Simulation summary

| compound | symmetry | system | method | remark | result | experimental value |
|---|---|---|---|---|---|---|
| Fe3CoN4 | P-43m | - | HSE06 | - | DOS within ~0.2 eV of E_F 0.216 states/eV per atom | - |
| Ti5Ag3 | P4/mmm | - | r2SCAN | - | DOS within ~0.2 eV of E_F 0.634 states/eV per atom; degree of spin polarisation around E_F 1.64 %; shear modulus (VRH average) 49.25 GPa; aggregate Young's modulus Y (VRH) 129.7 GPa; elastic stiffness c11 206.2 GPa; elastic stiffness c12 38.70 GPa | - |
| Ir2Ni2GeSi | P4mm | - | HSE06 | - | DOS within ~0.2 eV of E_F 0.610 states/eV per atom; shear modulus (VRH average) 60.82 GPa; aggregate Young's modulus Y (VRH) 168.8 GPa; elastic stiffness c11 292.3 GPa; elastic stiffness c12 240.6 GPa; elastic stiffness c13 201.7 GPa | - |
| Y3CoTe | P21/m | - | HSE06 | - | DOS within ~0.2 eV of E_F 0.386 states/eV per atom | - |
| MoIrCo5Al | Amm2 | -1.5% biaxial strain parallel to (100), zero out-of-plane strain | r2SCAN | doubtful: the average over energy may be far from the value at the Fermi level itself, and can even change the other way | DOS within ~0.2 eV of E_F 1.066 states/eV per atom | - |
| Ti3Mo2Al | P4/mmm | under 8 GPa | LDA | - | DOS within ~0.2 eV of E_F 0.990 states/eV per atom | - |
| ScCuAl4Ge2 | R-3m | +1.2% [0001]/[11-20] shear strain | r2SCAN | - | DOS within ~0.2 eV of E_F 0.178 states/eV per atom; energy difference ΔE with respect to the unstrained lattice 0.513 meV atom⁻¹; stress in shear 0.769 GPa | - |
| PdNb2Te6 | C2/m | uniaxially strained by -3% along [010] | rVV10 | - | DOS within ~0.2 eV of E_F 0.254 states/eV per atom; energy difference ΔE with respect to the unstrained lattice 6.408 meV atom⁻¹; uniaxial stress (tension positive) -2.572 GPa | - |
| Ag2Nb2SeS5 | Cm | under 3 GPa | HSE06 | doubtful: the average over energy may be far from the value at the Fermi level itself, and can even change the other way | DOS within ~0.2 eV of E_F 0.327 states/eV per atom | - |
| CrRh3 | Pmmn | - | PBEsol | - | DOS within ~0.2 eV of E_F 1.063 states/eV per atom | - |
| CrCl3 | Pm-3m | - | LDA | not the ground state | DOS within ~0.2 eV of E_F 1.316 states/eV per atom; average Fermi velocity 1.615 10⁵ m/s; degree of spin polarisation around E_F 99.29 %; maximum site-projected spin moment 3.051 μB | CrCl3 (R-3): ordered moment = 2.86 μB (for Cr, at 5.5 K, by neutron diffraction, on a single crystal) |
| USn | R-3m | +2.4% uniaxial strain along [0001], other dimensions held | PBEsol+SOC | - | DOS within ~0.2 eV of E_F 2.367 states/eV per atom; maximum site-projected spin moment 1.682 μB; maximum magnitude of the site-projected orbital moment 0.822 μB | - |